crystal  symmetry  system  experiment  functional  remark  calculated energy gap [eV]
ZnInSbTe  R3m  lattice parameters set to ZnInAsTe values  -  LDA  -  0.67
Li3NbSeTe3  R3m  -  -  HSE06  -  2.32
CsAu  Pm-3m  at 8 gigapascals  CsAu (Pm-3m) at ambient pressure: optical gap 2.6 eV (optical absorption)  rev-vdW-DF2  -  0.57
ScSbSe3  P21/m  +1.6% biaxial strain parallel to (001), zero out-of-plane strain  -  LDA  -  0.63
CeNiPb  P63/mmc  -  -  TASK  doubtful: so small a gap may close between the k-points  0.05
Pb4GeS2Se3  R-3m  lattice parameters set to Pb4SnS2Se3 values  -  PBE0  -  1.37
C7H7Cl2CuN7  P-1  -  -  r2SCAN+D3(BJ)  -  0.92
ZrTi5C4  P3m1  -  -  AM05  -  0.00
C3H5N9  P-1  +1.5% (001) biaxial strain  -  HSE06+D3  -  4.64
Cd2Zn4S5Te  P3  -  -  evGW0@r2SCAN  -  2.96
TiSi2  P6422  -  TiSi2 (face-centred orthorhombic, Fddd): band gap 0 eV (a metal, no gap)  SCAN  -  0.00
Mg2ZrTiO6  R3  +2% biaxial strain in the (11-20) plane  -  PBEsol+DMFT  -  4.81